| crystal | symmetry | system | expt. | functional | remark | maximum zone-center phonon frequency (no LO-TO splitting) [cm-1] |
|---|---|---|---|---|---|---|
| titanium silver boride TiAgB | No. 63 | biaxially strained by +1.2% in the (100) plane | - | r2SCAN | without LO-TO splitting | 812 |
| BaSrMgB2O6 | Cm | - | - | r2SCAN+D3(BJ) | without LO-TO splitting | 1253 |
| Mg3Al3Sb3SO2 | No. 8 | - | - | SevenNet-l3i5 (machine-learned potential) | doubtful: the cell's symmetry or starting geometry may have kept it from a lower structure; without LO-TO splitting | 451 |
| SnGe2Si2 | No. 160 | - | - | SevenNet-l3i5 (machine-learned potential) | without LO-TO splitting | 356 |
| Zr2Te3SeCl4 | Cm | +3% shear strain between [100] and [010] | - | PET-MAD-S 1.6 (machine-learned potential) | without LO-TO splitting | 273 |
| magnesium zinc oxide Mg3ZnO4 | No. 12 | biaxially strained by +0.75% in the (100) plane | - | PBEsol | without LO-TO splitting | 542 |
| Zn2Y2Cu2As3P | No. 8 | - | - | r2SCAN | without LO-TO splitting | 287 |
| SrPdNiZn intermetallic | No. 160 | - | - | MACE-MPA-0 (machine-learned potential) | without LO-TO splitting | 186 |
| CaAl4As4Se | No. 160 | - | - | PBEsol | without LO-TO splitting | 373 |
| PtPd3 | R-3m | - | - | EAM (force field) | without LO-TO splitting | 208 |
| MgZnSeTe | No. 160 | biaxially strained by +0.8% in the (0001) plane | - | PBEsol | without LO-TO splitting | 267 |
| corundum-type indium sesquioxide | No. 167 | biaxially strained by +1.5% in the (11-20) plane | unstrained In2O3 (R-3c): highest zone-centre phonon 590.3 cm⁻¹ (powder, room-temperature Raman scattering) | PBEsol | without LO-TO splitting | 576 |
| platinum lead fluoride PtPbF6 | No. 148 | in the unit cell of NiPbF6 | - | PBEsol | without LO-TO splitting | 606 |
| Ag2CuAl | Pmmm | - | - | PBEsol | without LO-TO splitting | 244 |
| titanium zirconium tin phosphide TiZrSn2P2 | No. 99 | - | - | HSE06 | without LO-TO splitting | 321 |
| Ni5Al2 intermetallic | No. 166 | - | - | PBEsol | without LO-TO splitting | 362 |
| CuAgAl2S2Se2 | No. 1 | - | - | r2SCAN | without LO-TO splitting | 434 |
| InSiS3 | No. 162 | biaxially strained by -1% in the (0001) plane | - | r2SCAN+D3(BJ) | without LO-TO splitting | 593 |
| NbAl7 intermetallic | No. 10 | - | - | PBEsol | without LO-TO splitting | 345 |
| Ge3S4Te2 | No. 164 | in the unit cell of Hf3S4Te2 | - | r2SCAN+rVV10 | without LO-TO splitting | 332 |
| Ca2Pt2Cd intermetallic | No. 71 | - | - | PET-MAD-S 1.6 (machine-learned potential) | without LO-TO splitting | 221 |
| scandium zirconium titanium phosphide ScZrTi2P2 | No. 107 | - | - | PBEsol | without LO-TO splitting | 362 |
| Zn2GeSiSb4 | I-4 | - | - | r2SCAN | without LO-TO splitting | 332 |
| Sc5C3N | No. 186 | - | - | PBEsol | doubtful: differences from other cells or methods may come from unequal k-meshes, smearings or other settings; without LO-TO splitting | 635 |
| Ti2GeN | No. 166 | - | - | PBEsol | without LO-TO splitting | 620 |
| Ti4N2PAs | No. 187 | - | - | PBEsol | without LO-TO splitting | 562 |
| zinc scandium gallium oxide Zn2ScGa3O8 | No. 166 | in the unit cell of Zn2AlGa3O8 | - | PBEsol | without LO-TO splitting | 718 |
| indium aluminum chloride InAlCl6 | No. 5 | biaxially strained by +1% in the (001) plane | - | HSE06+D3 | without LO-TO splitting | 374 |
| Cs2Hg3Sn2S8 | P-1 | - | - | r2SCAN | without LO-TO splitting | 352 |
| rubidium potassium niobium oxide Rb2KNbO4 | No. 121 | - | - | r2SCAN | without LO-TO splitting | 809 |
| Y2PdSn intermetallic | No. 38 | - | - | PBEsol | without LO-TO splitting | 190 |
| KLiO2 | P63/mmc | - | - | PBEsol | without LO-TO splitting | 891 |